formula & symmetry & case & measured & theory & remark & result \\
\hline
ZnTa2O6 & P42/mnm & (001) surface, 18.3 Å film & - & PET-OMat-S (machine-learned potential) & - & E_surf 1.65 J/m2 \\
ordered RbKCdSn0.5Si0.5 & Amm2 & - & - & SOGGA & - & formation energy -0.06 eV/atom \\
Cs4HgP2 & R-3m & - & - & r2SCAN & - & m_e* 0.33 mₑ \\
GaBNP & P3m1 & (11-20)-oriented surface, 9.5 Å thick film & - & HSE12s+SOC & - & IP 5.51 eV \\
CdHg3Se3S & R3m & - & - & PBEsol+D3(BJ) & doubtful: it includes the strain energy of another functional's geometry & formation energy -0.27 eV/atom \\
IrSbP & P21/c & (001)-oriented surface, 8.6 Å thick film & - & WC & doubtful: it includes the strain energy of another functional's geometry & E_surf 1.49 J/m2 \\
TiNi4Cu intermetallic & F-43m & neutral point defect Cu_Ni, 24-atom cell, chemical potentials of the pure elements & - & PBEsol & - & formation energy E_f 0.39 eV \\
manganous oxide (MnO) & P42/mmc & - & MnO (Fm-3m): volume 10.96 Å³/atom (diffraction) & SevenNet-l3i5 (machine-learned potential) & - & cell volume per atom 13.7 Å3/atom \\
CaCuO2 & Cmmm & (110) surface, 8.1 Å film & - & HSE06 & - & electronic density of states near the Fermi level (within about 0.2 eV) 0.173 states/eV per atom \\
IrAl2 intermetallic & P31m & point defect Zn_Al (13-fold site), substitution level 1/36 & - & HISS & - & electronic density of states near the Fermi level (within about 0.4 eV) 0.194 states/eV per atom \\
ZrTi3V8N4 & I4mm & - & - & PET-OMat-S (machine-learned potential) & - & cell volume per atom 12.2 Å3/atom \\
ordered WVS2.5Se1.5 & P3m1 & - & - & rVV10 & - & incompressibility 52 GPa \\
CoTeBr & C2/m & sheet, 1 layer & - & r²SCAN+rVV10 & - & energy of cleavage 0.30 J/m2 \\
GeSiCSn & Pmm2 & - & - & HSE06 & doubtful: it includes the strain energy of another functional's geometry & formation energy 0.52 eV/atom \\
Au9Sn intermetallic & C2/m & (100)-oriented surface, 18.6 Å thick film & - & HSE06 & - & electron work function 5.03 eV \\
LaPbSbO6 & P312 & neutral point defect Cu_i, 27-atom cell, chemical potentials of the pure elements & - & SevenNet-0 (machine-learned potential) & - & formation energy E_f 0.98 eV \\